With RPA@r2SCAN, we obtain for trigonal Ta₂CN (P3m1, #156) an E_f of -0.3 eV per atom. With r2SCAN meta-GGA, we obtain for monoclinic HgMn₃STe₃ (C2, #5) a K_0 of 42 GPa. Calculations on tetragonal Y₂ZrZn (P4mm, #99) (lattice parameters set to Sc₂ZrZn values) with r2SCAN meta-GGA yield an in-plane ρλ product of 10.10 10⁻¹⁶ Ω m² and a ρ_0 × λ (∥ c) of 17.15 10⁻¹⁶ Ω m². Calculations on monoclinic B₅N₂P₂As (Cm, #8) with r2SCAN+SOC (remark: doubtful) yield an orientationally averaged effective hole mass (harmonic average) of 0.333 m0. Calculations on orthorhombic BeZn₂Te₃ (Imm2, #44) with DSH yield a computed minimum direct energy gap of 3.219 eV. Calculations on tetragonal Ti₄GaGe (P4/mmm, #123) with MACE-MPA-0 (machine-learned potential) yield a lowest q = 0 optical phonon frequency ν_opt (minus sign if imaginary) of 125.1 cm-1. With DFT (PBEsol), we obtain for monoclinic Ti₂NbV₂Fe (C2/m, #12) (remark: without LO-TO splitting) a highest phonon wavenumber at q = 0 (without LO–TO splitting) of 387 cm-1. With DFT (PBEsol), we obtain for orthorhombic W₃Ta (Ama2, #40) a polycrystalline shear modulus in the Voigt-Reuss-Hill approximation of 112.8 GPa, a VRH Young's modulus of 299.5 GPa, a ν (Hill average) of 0.327, a speed of sound (longitudinal, polycrystalline) of 4.860 km s⁻¹, a polycrystalline transverse sound velocity of 2.465 km s⁻¹ and a Debye temperature Θ_D from the average sound velocity of 323.9 K. Calculations on monoclinic TiNbVN₃ (Cm, #8) with DFT-LDA yield a computed band-gap energy of 0.0 eV. With HISS+SOC, we obtain for tetragonal ScSbSe (P4/nmm, #129) (+3% uniaxial strain parallel to [001]) a V/N of 25 A^3/atom. With rev-vdW-DF2, we obtain for hexagonal PbTe (lead monotelluride) (P6₃/mmc, #194) a lowest q = 0 optical phonon frequency ν_opt (minus sign if imaginary) of -33.12 cm-1. Calculations on rhombohedral Ba₃As₂O₈ (R-3m, #166) with r2SCAN meta-GGA yield a lowest q = 0 optical phonon frequency ν_opt (minus sign if imaginary) of 49.62 cm-1, an average high-frequency dielectric constant of 3.288, a directionally averaged long-wavelength refractive index of 1.813 and a birefringence (n_e − n_o) of 0.017. Calculations on PbZn4Se2Te3 (R3m) with r2SCAN+SOC (remark: doubtful: it includes the strain energy of another functional's geometry) yield an E_f of -0.5 eV per atom. In experiments on HfS2 (P-3m1), the band gap is 1.96 eV (1T octahedral layered). With GW (G0W0 from r2SCAN), we obtain for 1T-hafnium(IV) sulfide a computed band-gap energy of 2.2 eV. With SOGGA, we obtain for W2Ru3Ir3 (P-6m2) an E_f of -0.3 eV per atom. With DFT (PBEsol), we obtain for orthorhombic Ti₂Ga₃N₅ (Imm2, #44) (lattice parameters set to Sc₂Ga₃N₅ values) (remark: without LO-TO splitting) a highest phonon wavenumber at q = 0 (without LO–TO splitting) of 589 cm-1. Calculations on InGa3PAs3 (R3m) (+3% uniaxial strain along [1-100]) with DFT (PBEsol) yield a V/N of 24 A^3/atom. Calculations on TiV3C2 (P3m1) with DFT-LDA yield a density of states within about 0.2 eV of the Fermi energy of 0.819 states/eV per atom. With DFT (PBEsol), we obtain for orthorhombic InScO₃ (Imma, #74) a polycrystalline transverse sound velocity of 3.648 km s⁻¹ and a Debye temperature Θ_D from the average sound velocity of 528.4 K. With r2SCAN meta-GGA, we obtain for tetragonal SrGaAlS₄ (P4/nbm, #125) a lowest q = 0 optical phonon frequency ν_opt (minus sign if imaginary) of 58.72 cm-1. With LDA (VWN), we obtain for Ta4VCN4 (P3m1) a density of states within about 0.2 eV of the Fermi energy of 0.366 states/eV per atom. With LAK, we obtain for tetragonal MgCdSe₂ (P-4m2, #115) a V/N of 28 A^3/atom. With DFT-LDA, we obtain for Sr2Cd2SiGe (P4mm) (remark: doubtful) a direction-averaged Drude plasma frequency of 1.986 eV, a Drude plasma frequency for light polarized in the basal plane of 2.360 eV, a bulk resistivity × MFP, directional mean of 64.97 10⁻¹⁶ Ω m², an in-plane ρλ product of 48.47 10⁻¹⁶ Ω m² and a ρ_0 × λ (∥ c) of 203.8 10⁻¹⁶ Ω m². Calculations on trigonal AgLiCdO₂ (P3m1, #156) (lattice parameters set to NaLiCdO₂ values) with r2SCAN meta-GGA yield a computed band-gap energy of 0.0 eV. With revTPSS, we obtain for Ti2NbGe2Si4 (C222) a V/N of 14 A^3/atom. With r2SCAN meta-GGA, we obtain for hexagonal Sc₂MoB₆ (P6/mmm, #191) a K_0 of 234 GPa. Calculations on monoclinic Na₂YScSe₄ (P2/m, #10) with r2SCAN meta-GGA yield an average distance between Se and its 6 nearest neighbours of 2.902 Å. With HSE06 hybrid DFT, we obtain for cubic NiSnGe (F-43m, #216) a computed band-gap energy of 0.0 eV. Calculations on tetragonal rutile tin(IV) oxide with r2SCAN meta-GGA yield a highest phonon frequency at q = 0 for the cell used in the calculation of 763.7 cm-1. Calculations on tetragonal Ge₃Si₂C (I-4m2, #119) (under biaxial strain of -0.5% in the (001) plane) with DFT (PBEsol) yield a V/N of 18 A^3/atom. Calculations on trigonal AlSiO₃ (P-31m, #162) with SevenNet-0 (machine-learned potential) yield a V/N of 11 A^3/atom. Calculations on trigonal Y₂Pt₃PdSi₂ (P3m1, #156) with HSE06 hybrid DFT yield a computed band-gap energy of 0.0 eV.